PBEsol run on SrAl2B2S7 (space group R32) finished: calculated minimum vertical band gap = 2.429 eV
PBE0@PBE run on α-GaLiO2 (space group #166), -1.5% strain applied along the [0001] axis finished: calculated minimum vertical band gap = 6.598 eV; vs observed: unstrained GaLiO2 (Pna21): band gap 5.2 eV
HSE06@PBE run on barium tin sulfide Ba2SnS4 (space group #40) finished: calculated minimum vertical band gap = 3.395 eV
HSE06@PBE run on cadmium zinc sulfide Cd5ZnS6 (space group #146) finished: calculated minimum vertical band gap = 2.248 eV
vdW-DF-cx run on rock-salt RbH (space group #225), +0.75% isotropic strain within the (001) plane finished: calculated minimum vertical band gap = 2.958 eV; vs observed: unstrained RbH (Fm-3m): band gap 4.91 eV (powder, optical transmission)
HSE06 run on In2TeSe, sheet finished: calculated minimum vertical band gap = 1.930 eV
TASK run on potassium lanthanum tin oxide KLaSn2O6 (space group #123), +3% [001] uniaxial strain, lateral dimensions fixed finished: calculated minimum vertical band gap = 3.061 eV
GW (G₀W₀@PBE) run on CO2 (space group Fd-3m) finished: calculated minimum vertical band gap = 6.467 eV
GW (G₀W₀@PBE) run on ordered Sc0.5In0.5N (space group #156) finished: calculated minimum vertical band gap = 2.043 eV
PBEsol run on ordered Si1.5Ge1.5N4 (space group #6) finished: calculated minimum vertical band gap = 3.221 eV
HSE06 run on bismuth scandium oxide BiScO3 (space group #99) finished: calculated minimum vertical band gap = 3.325 eV
PBE0@PBE run on tin hafnium oxide SnHfO4 (space group #14) finished: calculated minimum vertical band gap = 4.804 eV